C4H2N5NaO (P21/c): calculated and measured properties

Volume: calculated: r2SCAN+rVV10 13.27 Å³/atom | experiment: 13.81 Å³/atom (200 K, diffraction)